magnesia (MgO) (biaxially strained by -1.2% in the (111) plane) was studied in r²SCAN, where its theoretical band gap equals 5.44 eV. As measured, unstrained MgO (Fm-3m) has a band gap of 7.8 eV.
Hf3Al3C5 in P63/mmc (-0.5% biaxial strain in the (0001) plane) was studied in GGA-PBEsol, where its theoretical band gap equals 0.00 eV.